| Crystal | Symmetry | Case | observed | Functional | Remark | Result |
|---|---|---|---|---|---|---|
| TiHfGe₂O₈ | I4̄m2, no. 119 | Sb at the Ge position (Sb_Ge) (site 1 of 2), 1 out of 4 | - | GGA-PBE | doubtful | cell spin magnetic moment 0.111 μB; largest on-site spin moment 0.012 μB |
| MgZnCl4 | C2/m | sheet, 2 layers | - | LDA | - | cleavage energy 0.16 J m-2 |
| YSc₂N₃ | P3̄m1, no. 164 | neutral Y vacancy (V_Y), vs. pure elements, 24 atoms/cell | - | GGA-PBEsol | - | formation energy 8.69 eV |
| PtSnS₄ | C2/m, no. 12 | - | - | PBE+D3(BJ) | doubtful | hole eff. mass (directional harmonic avg.) 0.580 m_0 |
| NiPtCu₄Fe₂ | Amm2, no. 38 | - | - | revTPSS | - | electronic DOS in a window of about ±0.4 eV centered on the Fermi energy 0.671 states/eV per atom; spin polarization near EF -54.23 %; largest on-site spin moment 2.940 μB |
| PdPtSi | P31m, no. 157 | neutral Pd vacancy (V_Pd), vs. pure elements, 27 atoms/cell | - | PET-OMat-S (machine-learned potential) | - | formation energy 1.28 eV |
| HfOS | P2₁3, no. 198 | (0 0 1) facet, film thickness 5.7 Å | - | GGA-PBEsol | - | surface energy per unit area 1.38 J m-2 |
| Ga₂SeS | P6₃mc, no. 186 | 2D slab, 3-layer | - | r²SCAN+D3(BJ) | doubtful | EA 4.37 eV |
| ZrHfSiO₆ | P1, no. 1 | - | - | GW (G₀W₀@PBEsol) | - | calculated band gap 6.74 eV |
| VTaC | P3m1, no. 156 | Cl at the C position (Cl_C), 1 out of 9 | - | MACE-MPA-0 (machine-learned potential) | - | energy of substitution 2.94 eV |
| diamond cubic Si | Fd3̄m, no. 227 | - | longitudinal speed of sound = 8.4 km/s (298 K), transverse speed of sound = 5.41 km/s, Debye temperature = 645 K (compiled low-temperature limit) | GFN1-xTB (tight binding) | - | longitudinal acoustic velocity (polycrystalline average) 8.306 km/s; polycrystalline transverse sound velocity 4.695 km/s; Debye temperature (elastic) 555.0 K |
| MoAsI | R3m | sheet, 3 layers | - | LDA | - | electronic DOS in a window of about ±0.2 eV centered on the Fermi energy 0.445 states/eV per atom |
| Mo₂WC₃ | P6̄m2, no. 187 | - | - | MACE-MPA-0 (machine-learned potential) | - | ΔEf -0.11 eV/atom |
| alpha-Ti | - | (0001) facet, film thickness 9.3 Å | Ti (P63/mmc): mean surface energy = 1.7 J/m² | GGA-PBE | - | surface energy per unit area 1.96 J m-2 |
| 4H-Ge | P6₃/mmc, no. 194 | neutral single vacancy (V_Ge) (site 1 of 2), vs. pure elements, 32 atoms/cell | - | GGA-PBEsol | - | formation energy 2.12 eV |
| FeInO₃ | R32, no. 155 | Co at the Fe position (Co_Fe), 1 out of 8 | - | GGA-PBE | - | cell length a 5.337 Å; lattice parameter c 14.24 Å; ⟨dNN⟩ (dopant site, 6-fold coordination) 2.065 Å; relative change in volume per atom -0.319 % |
| Ta4NbC5 | - | (100) film, about 9 Å thick ({211} on the underlying cubic axes), with W for the outermost Ta | - | optB86b-vdW | - | electronic DOS in a window of about ±0.2 eV centered on the Fermi energy 0.416 states/eV per atom |
| Si₂CGe | Pmm2, no. 25 | P at the Si position (P_Si) (next to 4 Ge), 6.25% P-doped | - | revTPSS | - | electronic DOS in a window of about ±0.4 eV centered on the Fermi energy 0.164 states/eV per atom |
| Li₃As | P6/mmm, no. 191 | (112̄0) facet, film thickness 4.5 Å | - | PET-OMAD-S+D3(BJ) (machine-learned potential) | - | surface energy per unit area 0.70 J m-2 |
| Al₆P₂As₃Sb | Cm, no. 8 | - | - | PBEsol+D3 | - | ΔEf -0.40 eV/atom |
| Al₃PAs₂ | I4̄m2, no. 119 | (1 0 0) facet, film thickness 5.9 Å | - | RPBE | - | calculated smallest valence-to-conduction band gap at the same k-point 0.503 eV |
| BaSrCd4As4 | P-3m1 | neutral Ba-on-Cd antisite (site 1 of 2), 30-atom cell, from the pure elements | - | r²SCAN | - | formation energy -0.27 eV |
| OsSbSe | P2₁/c, no. 14 | (0 1 0) facet, film thickness 6.3 Å | - | GGA-PBE | doubtful: it includes the strain energy of another functional's geometry | surface energy per unit area 1.12 J m-2 |
| NbTaN₂ | P6̄m2, no. 187 | (112̄0) facet, film thickness 5.9 Å | - | r²SCAN | - | calculated band gap 0.00 eV |